{"formula": "Rb2SeCl6", "sg": "Fm-3m", "case": "S substituting for Se, 1 in 4", "xc": "r2SCAN+D3(BJ)", "computed widest gap near the Fermi level [eV]": 2.500, "computed gap between filled and empty levels [eV]": 2.500}
{"formula": "LiK2Sb", "sg": "#63", "case": "Zn at the Li position (ZnLi), substitution level 1/8", "xc": "HISS", "computed widest gap near the Fermi level [eV]": 1.451, "computed gap between filled and empty levels [eV]": 0.000}
{"formula": "dilead molybdate", "sg": "#12", "case": "H at the O position (HO) (site 3 of 4), substitution level 1/20", "observed": "undoped Pb2MoO5 (C2/m): band gap = 4.25 eV (single crystal, optical absorption edge)", "xc": "PBE0-1/3", "computed widest gap near the Fermi level [eV]": 3.679, "computed gap between filled and empty levels [eV]": 3.679, "net spin moment of the cell [μB]": 1}
{"formula": "SbSeCl", "case": "N at the Se position (NSe) in a sheet, substitution level 1/10", "xc": "HISS", "computed widest gap near the Fermi level [eV]": 1.785, "largest spin moment on one atom [μB]": 0.089}
{"formula": "magnesium orthovanadate", "sg": "#166", "observed": "Mg3V2O8 (Cmce): optical gap = 3.85 eV (fundamental absorption boundary, optical absorption)", "xc": "DFT-HSE06", "computed widest gap near the Fermi level [eV]": 4.978, "computed gap between filled and empty levels [eV]": 4.978}
{"formula": "HgCdMg2Te4", "sg": "#82", "case": "P at the Te position (PTe), substitution level 1/16", "xc": "DFT-r2SCAN", "computed widest gap near the Fermi level [eV]": 1.599, "computed gap between filled and empty levels [eV]": 0.000}
{"formula": "Be2SeTe", "sg": "#115", "case": "neutral interstitial Be (Be_i), 32-atom supercell", "xc": "DD-RSH-CAM", "computed widest gap near the Fermi level [eV]": 1.488, "computed gap between filled and empty levels [eV]": 0.000}
{"formula": "zinc silicate-V", "case": "Bi at the Si position (BiSi), substitution level 1/4", "observed": "undoped Zn2SiO4 (willemite, R-3): band gap = 5.4 eV", "xc": "r2SCAN+D3(BJ)", "computed widest gap near the Fermi level [eV]": 2.261, "computed gap between filled and empty levels [eV]": 0.000}